* NbRhPtAg in I-4m2: GGA-PBEsol V/N 15.3 Å3/atom
* Ga4AlBAs6 in P3m1: r²SCAN (remark: doubtful: the gap is so narrow that the bands may be inverted) hole effective mass mh* harmonically averaged over directions 0.132 m₀
* NaNO3 in R-3c, fixed AgNO3 cell: DD-RSH-CAM calculated energy gap 9.62 eV
* wulfenite (PbMoO4): PET-OMAD-S (machine-learned potential) V/N 14.7 Å3/atom [measured: volume = 14.88 Å³/atom (diffraction)]